First-principles data

r2SCAN shifted to the HSE06 gap+SOC run on MgLiRbPo2 (space group I-4m2, tetragonal) finished: refractive index at 589 nm (across c) = 2.74, refractive index at 589 nm (along c) = 2.73
r2SCAN shifted to the HSE06 gap run on Ba(O2)F (space group Cm) finished: calculated onset above band gap = 0.12 eV, onset of direct absorption at 10 per μm = 2.59 eV, direct absorption at 589 nm = 0.00 per μm, efficiency of an ideal solar cell 0.5 μm thick by direct absorption = 15.3 %
r2SCAN shifted to the HSE06 gap run on Bi3Co3Nb2Mg (space group Cc, monoclinic) finished: refractive index at 589 nm (at 9° from c) = 6.07, refractive index at 589 nm (along b) = 6.39, refractive index at 589 nm (nearly perpendicular to the bc plane) = 6.30
r2SCAN+U run on Fe4Y3SrO12 (space group Pm, monoclinic) finished: elastic constant (C46) = -1.3 GPa
r²SCAN run on CaY2Au3 (space group P4/mmm) finished: width of hyperbolic range = 0.00 eV, mean interband ε2 from 800 to 2500 nm = 23
r²SCAN run on HgCu2O3 (space group Pmmn, orthorhombic) finished: sizes of spin moments (with spin-orbit coupling, Cu) = 0.52 μB
r²SCAN run on FeSr3N3 (space group Cmcm, orthorhombic) finished: net magnetic moment = 0.00 μB per atom
r²SCAN run on PtPdLi2H6 (space group R-3, rhombohedral) finished: permittivity at 633 nm (ε1) = 0.18, permittivity at 633 nm (ε2) = 10
r²SCAN run on GaAu3Mg (space group Pmmn, orthorhombic) finished: colour CIELAB (L*) = 87, colour CIELAB (a*) = -3, colour CIELAB (b*) = 6, colour CIELAB (C*) = 7
r²SCAN run on quaternary Heusler CoFeMnGe finished: magnetisation = 1.03 T, spin polarisation at Fermi level = 81 % [measured: saturation moment per atom = 1.05 μB (polycrystal, 3 K, vibrating sample magnetometry)]
r²SCAN run on Rh4Ru3Cr2 (space group P-1, triclinic), recoil-free γ-ray resonance absorption by ruthenium-99 finished: mean isomer shift against Ru metal = -0.01 mm/s
r²SCAN run on SnPt2Mg8 (space group C2/m, monoclinic) finished: permittivity at 633 nm (ε1) = -12, permittivity at 633 nm (ε2) = 22
r²SCAN run on ordered NiIn0.5Ga0.5 (space group P4/mmm, tetragonal) finished: mean Bader charge (Ni) = -0.34 e, mean Bader charge (In) = 0.34 e, mean Bader charge (Ga) = 0.34 e
r2SCAN+rVV10 run on HgYTlS3 (space group Cmcm, orthorhombic) finished: mean electron effective mass = 0.52 electron masses
r2SCAN+rVV10 run on C6H18Cl2N18O4Zn (space group P3, trigonal) finished: electrons per atom (filled shells, Zn 3d) = 10, band centre from the valence band top (filled shells, Zn 3d) = -4.57 eV, electrons per atom (filled shells, C 2p) = 2.2, band centre from the valence band top (filled shells, C 2p) = -5.95 eV, electrons per atom (filled shells, O 2p) = 4.7, band centre from the valence band top (filled shells, O 2p) = -3.70 eV
r²SCAN run on scheelite-type YbLiF4 finished: net magnetic moment = 0.17 μB per atom